[PBEsol+U] HfO12Pb4Sn2Ti (space group I4mm, No. 107): hole mass (harmonic mean over directions) = 0.764 m_e
[GGA-PBEsol] zinc silicon nitride (space group R3m, No. 160), neutral V_N (next to 1 Si), calculated in a cell of 28 atoms: largest shift of a host atom = 0.278 Å
[GGA-PBEsol] HfTaRe (space group Imma): volume = 18.1 Å³/atom
[GGA-PBE] Ge4Si (space group C2/m, No. 12), (001) surface, d_slab = 5.5 Å, hydrogen termination: electron affinity = 3.16 eV
[r²SCAN+D3(BJ)] AgSe (space group F-43m, No. 216), (110) surface, 14.8 Å thin film: density of states within about 0.2 eV of the Fermi level = 0.890 states/eV per atom
[r²SCAN+D3(BJ)] rock-salt CsH (space group Fm-3m): volume = 31.4 Å³/atom; vs measured: volume = 32.40 Å³/atom (diffraction)
[GGA-PBEsol] Ge5PbSi4 (space group Cm, No. 8), neutral V_Ge (site 4 of 5), calculated in a cell of 30 atoms: mean outward shift of the defect site's first shell of neighbours = -0.601 Å, largest shift of a host atom = 1.919 Å
[revTPSS] In3AlGa2Se6, sheet (remark: doubtful): ionization energy = 6.06 eV
[SCC-DFTB (tight binding)] metallic silver, (111) surface, 7.2 Å thin film: surface energy = 1.11 J/m2; vs measured: Ag (Fm-3m): mean surface energy = 1.14 J/m²
[PET-OMAD-S (machine-learned potential)] HfRu2Sc (space group P4/mmm, No. 123): formation energy = -0.69 eV/atom
[r²SCAN] NbW (space group Cmme, No. 67), (110) surface, 9.2 Å thin film (remark: doubtful: it includes the strain energy of another functional's geometry): surface energy = 3.10 J/m2
[DFT-LDA] CuSe2Zn (space group R3m, No. 160): computed band gap = 0.00 eV
[GGA-PBE] SnSi5Ge3C3 (space group Cm): volume = 16.5 Å³/atom
[PBE+D3(BJ)] tin(II) oxide (space group Pmn21, No. 31), free-standing 2D crystal, 2 layers thick: ionization energy = 5.13 eV; vs measured: SnO (P4/nmm): ionisation energy = 4.65 eV (film, p-type, measured in air, photoelectron spectroscopy in air)
[GGA-PBEsol] chalcopyrite lithium selenoindate, (110) surface, 4.2 Å thin film: mean distance to the nearest neighbour = 2.568 Å, distance between the film's outermost nuclei = 2.503 Å, shortest distance between two atoms = 2.538 Å
[rev-vdW-DF2] indium metal (space group I4/mmm, No. 139), (100) surface, 6.7 Å thin film: surface energy = 0.50 J/m2; vs measured: In (I4/mmm): mean surface energy = 0.63 J/m² (generally measured just below melting point)